Crystal; Symmetry; Case; expt.; Method; Remark; Result
romarchite (tin monoxide); -; -2.4% biaxial strain in the (001) plane; "unstrained SnO (P4/nmm): density 6.45 g/cm³ (given as specific gravity); unstrained SnO (black, litharge type, P4/nmm): a = 3.803, c = 4.838 Å"; PBE+D3(BJ); -; "lattice constant a 3.745 Å; lattice constant c 4.817 Å; density 6.621 g/cm³; mean distance to the nearest neighbour 2.221 Å; shortest distance from O to its first shell of neighbours 2.221 Å; longest distance from O to its first shell of neighbours 2.221 Å"
hexagonal lanthanum oxide; P3̄m1; -; a = 3.93, c = 6.11 Å (La2O3 type (D5_2)), density 6500 kg/m³; DFT-PBEsol; -; "lattice constant a 3.905 Å; lattice constant c 6.036 Å; density 6.789 g/cm³; mean distance to the nearest neighbour 2.418 Å; shortest distance from La to another atom 2.348 Å"
HgCoVO4; Cmcm; -; -; PBE+U; -; "lattice constant a 5.928 Å; lattice constant b 9.112 Å; lattice constant c 6.750 Å"
ordered Hf₀.₅Zr₀.₅O₂; Pc; +1.5% biaxial strain in the (100) plane; -; DFT-PBE; -; "lattice constant a 5.030 Å; lattice constant b 5.373 Å; lattice constant c 5.181 Å; density 7.915 g/cm³; mean distance to the nearest neighbour 2.066 Å; shortest distance from Zr to its first shell of neighbours 2.047 Å"
Sn3SiO8; Cmmm; +1% biaxial strain in the (100) plane; -; DFT-PBE; -; "lattice constant a 6.568 Å; lattice constant b 6.680 Å; lattice constant c 6.276 Å; density 6.178 g/cm³; mean distance to the nearest neighbour 1.935 Å; shortest distance from O to its first shell of neighbours 1.858 Å"
La4RhNi6Sb6; Im-3m; -; -; DFT-PBE; -; lattice constant a 8.885 Å
MgMn2Se3; Cmcm; +3% biaxial strain in the (001) plane; -; DFT-PBE; -; "lattice constant a 3.936 Å; lattice constant b 20.48 Å; lattice constant c 6.172 Å; density 4.956 g/cm³; mean distance to the nearest neighbour 2.733 Å; shortest distance from Se to its first shell of neighbours 2.719 Å"
RbCuAlN₂; P4̄m2; -; -; DFT-PBE; -; "lattice constant a 3.684 Å; lattice constant c 6.345 Å; density 3.935 g/cm³; mean distance to the nearest neighbour 2.199 Å; shortest distance from Cu to its first shell of neighbours 1.987 Å; longest distance from Cu to its first shell of neighbours 1.987 Å"
ordered In₀.₁₂₅Ga₀.₆₂₅Al₀.₂₅N; Cm; -; -; DFT-PBE; -; "lattice constant a 21.80 Å; lattice constant b 3.235 Å; lattice constant c 5.620 Å; density 5.459 g/cm³; mean distance to the nearest neighbour 1.944 Å; β of the conventional cell 104.9 °"
MgZnSiO4; C2/m; -3% uniaxial strain along [010]; -; DFT-r2SCAN; -; "lattice constant a 10.50 Å; lattice constant b 5.765 Å; lattice constant c 4.817 Å; density 4.142 g/cm³; mean distance to the nearest neighbour 1.763 Å; shortest distance from O to its first shell of neighbours 1.616 Å"
CdMnTe2; Pm; -; -; DFT-r2SCAN; -; "lattice constant a 7.862 Å; lattice constant b 4.575 Å; lattice constant c 7.883 Å; density 5.247 g/cm³; mean distance to the nearest neighbour 2.762 Å; β of the conventional cell 109.4 °"
ordered Sn₀.₅Si₀.₅O₂; P6₃; -1% biaxial strain in the (0001) plane; -; DFT-PBE; -; "lattice constant a 5.331 Å; lattice constant c 9.492 Å; density 2.997 g/cm³; mean distance to the nearest neighbour 1.688 Å; shortest distance from O to its first shell of neighbours 1.626 Å; longest distance from O to its first shell of neighbours 1.649 Å"
Ti₄CN₃; Cmmm; +1.6% biaxial strain in the (010) plane; -; DFT-PBEsol; -; "lattice constant a 6.080 Å; lattice constant b 8.405 Å; lattice constant c 3.034 Å; density 5.258 g/cm³; mean distance to the nearest neighbour 2.099 Å; shortest distance from C to its first shell of neighbours 2.092 Å"
IrCoAl2; P4/mmm; -1% uniaxial strain along [110]; -; DFT-PBEsol; -; "lattice constant a 2.910 Å; lattice constant c 5.811 Å; density 10.30 g/cm³; mean distance to the nearest neighbour 2.484 Å; shortest distance from Co to its first shell of neighbours 2.458 Å; longest distance from Co to its first shell of neighbours 2.478 Å"
zirconium tribromide; P6₃/mcm; +1.6% biaxial strain in the (11-20) plane; unstrained ZrBr3 (hexagonal, P63/mcm): a = 6.75, c = 6.31 Å (X-ray powder diffraction), density 4.52 g/cm³; r2SCAN+D3(BJ); -; "lattice constant a 6.839 Å; lattice constant c 6.303 Å; density 4.354 g/cm³; mean distance to the nearest neighbour 2.700 Å; shortest distance from Zr to its first shell of neighbours 2.699 Å; longest distance from Zr to its first shell of neighbours 2.702 Å"
Hg4SSe3; P3m1; +2.4% biaxial strain in the (0001) plane; -; DFT-r2SCAN; -; "lattice constant a 4.436 Å; lattice constant c 13.90 Å; density 7.512 g/cm³; mean distance to the nearest neighbour 2.664 Å; shortest distance from Hg to its first shell of neighbours 2.595 Å; longest distance from Hg to its first shell of neighbours 2.709 Å"
orthorhombic barium titanate; -; +3.6% biaxial strain in the (001) plane; "BaTiO3 (Amm2): a = 3.99, b = 5.669, c = 5.682 Å (diffraction, on the paper's own axes); unstrained BaTiO3 (tetragonal, P4mm): density 6.06 g/cm³ (single crystal, 299 K)"; DFT (LDA); -; "lattice constant a 4.065 Å; lattice constant b 5.789 Å; lattice constant c 5.506 Å; density 5.978 g/cm³; mean distance to the nearest neighbour 2.059 Å; shortest distance from Ti to its first shell of neighbours 1.857 Å"
ordered Ge₁.₅Si₁.₅N₄; Cc; +3% biaxial strain in the (001) plane; -; DFT-PBEsol; -; "lattice constant a 8.254 Å; lattice constant b 14.29 Å; lattice constant c 5.680 Å; density 4.108 g/cm³; mean distance to the nearest neighbour 1.781 Å; shortest distance from N to its first shell of neighbours 1.743 Å"
ordered PbZr₀.₅Ti₀.₅O₃; P4mm; -; -; DFT-PBEsol; -; "lattice constant a 3.994 Å; lattice constant c 8.414 Å; density 8.035 g/cm³; mean distance to the nearest neighbour 2.066 Å"
chalcopyrite zinc tin antimonide; -; -; a = 6.284, c = 12.556 Å (295 K, powder XRD), density 5.752 g/cm³ (chalcopyrite, X-ray); DFT-r2SCAN; -; "lattice constant a 6.311 Å; lattice constant c 12.67 Å; density 5.628 g/cm³; mean distance to the nearest neighbour 2.692 Å; shortest distance from Zn to its first shell of neighbours 2.645 Å; longest distance from Zn to its first shell of neighbours 2.645 Å"
BaCr₂F₁₀; Fmm2; -; -; PBE+U; -; "lattice constant a 7.405 Å; lattice constant b 10.90 Å; lattice constant c 10.88 Å"
BaWSb₂; I4/mmm; -; -; DFT-PBEsol; -; "lattice constant a 4.169 Å; lattice constant c 25.43 Å; density 8.489 g/cm³; mean distance to the nearest neighbour 2.977 Å"
4H-germanium carbide; P6₃mc; started as P63mc; -; DFT-r2SCAN; -; "lattice constant a 3.227 Å; lattice constant c 10.58 Å; density 5.893 g/cm³; mean distance to the nearest neighbour 1.977 Å; shortest distance from Ge to another atom 1.976 Å"
MgCd2; C2/m; -1% biaxial strain in the (001) plane; -; DFT-PBEsol; -; "lattice constant a 11.26 Å; lattice constant b 3.087 Å; lattice constant c 7.337 Å; density 6.789 g/cm³; mean distance to the nearest neighbour 3.020 Å; shortest distance from Cd to its first shell of neighbours 3.011 Å"
TiOHCl; Pmm2; +0.8% biaxial strain in the (001) plane; -; DFT-PBEsol; -; "lattice constant a 2.988 Å; lattice constant b 3.011 Å; lattice constant c 5.403 Å; density 3.427 g/cm³; mean distance to the nearest neighbour 1.645 Å; shortest distance from H to its first shell of neighbours 0.995 Å"
Pb₂CuTeO₆; I4/m; -1% biaxial strain in the (001) plane; -; DFT-r2SCAN; -; "lattice constant a 5.356 Å; lattice constant c 8.981 Å; density 9.044 g/cm³; mean distance to the nearest neighbour 2.084 Å; shortest distance from O to its first shell of neighbours 1.932 Å; longest distance from O to its first shell of neighbours 1.951 Å"
GdPtIn₄; Pmma; -; -; PBE+U; -; "lattice constant a 8.285 Å; lattice constant b 4.472 Å; lattice constant c 7.774 Å"
Cs4LiAgV2O8; Cm; +3% uniaxial strain along [100]; -; DFT-PBEsol; -; "lattice constant a 12.74 Å; lattice constant b 5.975 Å; lattice constant c 8.214 Å; density 4.655 g/cm³; mean distance to the nearest neighbour 2.082 Å; shortest distance from Li to its first shell of neighbours 1.935 Å"
HFeS2; Cmcm; at 6 GPa; -; DFT-PBEsol; doubtful; "lattice constant a 3.267 Å; lattice constant b 14.47 Å; lattice constant c 4.306 Å; density 3.946 g/cm³; mean distance to the nearest neighbour 1.886 Å; shortest distance from H to its first shell of neighbours 1.597 Å"
CsKMgSe₂; P4̄m2; at 1.5 GPa; -; DFT-r2SCAN; -; "lattice constant a 4.766 Å; lattice constant c 7.158 Å; density 3.619 g/cm³; mean distance to the nearest neighbour 2.947 Å; shortest distance from K to its first shell of neighbours 3.312 Å; longest distance from K to its first shell of neighbours 3.370 Å"
InGa₂N₃; Cm; +1% biaxial strain in the (100) plane; -; DFT-PBE; -; "lattice constant a 5.757 Å; lattice constant b 10.12 Å; lattice constant c 5.840 Å; density 6.145 g/cm³; mean distance to the nearest neighbour 2.006 Å; shortest distance from Ga to its first shell of neighbours 1.952 Å"
TiTa2NbC4; P2/m; -; -; DFT-r2SCAN; -; "lattice constant a 5.434 Å; lattice constant b 3.142 Å; lattice constant c 5.440 Å; density 10.44 g/cm³; mean distance to the nearest neighbour 2.213 Å; β of the conventional cell 109.4 °"